Experimentally, ZrZn2 (Fd-3m) has a density of 7.16 g/cm³ (cubic) and a = 7.41 Å (cubic). DFT (PBE) predicts that C15 ZrZn₂ has a volumetric mass density of 7.273 g/cm³, a mean nearest-neighbour (NN) spacing of 2.767 Å, a cell length a of 7.401 Å and an avg. NN distance at the Zn site (6 neighbors) of 2.617 Å.
PBE+U predicts that Rb₃Fe₂F₇ [No. 139] has an E_form of -2.83 eV per atom.
PBE+D3(BJ) gives NbMoS₄ [No. 187] ((0001) biaxial strain, ε = +3%) a cell volume per atom of 18.9 Å³ per atom.
DFT (PBE) predicts that PbGeSSe [No. 123] has a cell volume per atom of 25.5 Å³ per atom.
DFT (LDA) predicts that Ta₂NbN₃ [No. 155] has a cell volume per atom of 10.4 Å³ per atom.
Experiment gives LiPdAl2 (Fm-3m) a volume of 13.81 Å³/atom (diffraction). PET-OMat-S (machine-learned potential) predicts that LiPdAl₂ [No. 225] has a cell volume per atom of 14.2 Å³ per atom.
DFT (PBEsol) gives Pb₃ZrTi₂O₉ [No. 123] an average electron effective mass of 0.72 m_e.
DFT (PBE) gives WMo₂C₃ [No. 187] (at 9 GPa) a density of states within about 0.2 eV of the Fermi energy of 0.191 states/eV per atom.